DFT results

- hexagonal cadmium telluride: PBEsol0 calculated band gap 1.90 eV; vs experimental value: CdTe (P63mc): band gap 1.47 eV (film, UV-Vis absorption)
- rhombohedral Hf2InN5Sc2 (R-3m, No. 166), pressurized to 12 GPa: r2SCAN meta-GGA V/N 12.1 Å3/atom
- monoclinic Al5Co2IrMnPt (Pm, No. 6): PET-OMat-S (machine-learned potential) (remark: without LO-TO splitting) highest Γ-point phonon frequency 396 cm⁻¹
- monoclinic Ge2RuSi2Zr (C2, No. 5): MACE-MPA-0 (machine-learned potential) V/N 15.7 Å3/atom
- monoclinic CdO7PbSi2 (C2, No. 5): GGA-PBE D_calc 5.633 g/cm^3, average nearest-neighbor distance 1.746 Å, lattice parameter along the a axis 6.939 Å, length of lattice vector b 8.885 Å, cell length c 4.778 Å, angle β between the conventional lattice vectors a and c 102.5 deg
- orthorhombic Al2B3GaN6 (Amm2, No. 38), pressurized to 2 GPa: HSE06@PBE calculated minimum direct band gap 3.478 eV
- monoclinic F3Nb2O2 (C2/c, No. 15), +3% equibiaxial strain in (001), other strain components zero: GGA-PBE strain energy per atom 17.58 meV per atom, mean in-plane stress σ_∥ (positive = tensile) 6.768 GPa
- orthorhombic Co2PdRuSi8 (Pmm2, No. 25): MACE-MPA-0 (machine-learned potential) minimum optical phonon frequency ω_min at the Γ point (imaginary modes negative) 69.75 cm⁻¹
- tetragonal BrClInTl (P4mm, No. 99), -1% axial strain in the [001] direction: DFT-LDA strain energy per atom 0.313 meV per atom, uniaxial normal stress (compression negative) -0.316 GPa
- trigonal SSeZr (P3m1, No. 156): MACE-MPA-0+D3(BJ) (machine-learned potential) bulk elastic modulus 35 GPa
- rhombohedral CoMn (R-3m, No. 166), +2% axial strain in the [11-20] direction: MACE-MPA-0 (machine-learned potential) V/N 10.9 Å3/atom
- trigonal S3SeW2 (P3m1, No. 156): PBE+D3(BJ) lattice parameter along the a axis 3.184 Å, cell length c 12.29 Å, D_calc 8.352 g/cm^3, average nearest-neighbor distance 2.430 Å, shortest W–neighbor distance in the first coordination shell 2.406 Å, maximum distance from W to its first-shell neighbors 2.527 Å